InAlCdO4 in R3m by PBEsol -> lowest zone-centre optic mode frequency (negative when imaginary) 68.43 1/cm
AsSbSeTe2 in R3m, no. 160 by LDA -> enthalpy of formation -0.12 eV per atom
S3SnTeTi in P3m1, no. 156, +1% biaxial (0001) strain at constant perpendicular cell length by LDA -> energy difference ΔE with respect to the unstrained lattice 1.972 meV atom⁻¹, avg. in-plane stress (+ = tension) 1.538 GPa
A-type La2O3 by PBE -> crystal density 6.517 g/cm³, mean nearest-neighbour distance 2.443 Å, lattice parameter a 3.938 Å, c 6.182 Å, smallest separation between any lanthanum atom and another atom 2.368 Å; vs measured: density = 6.51 g/cm³ (approximate), a = 3.93, c = 6.139 Å (powder X-ray diffraction)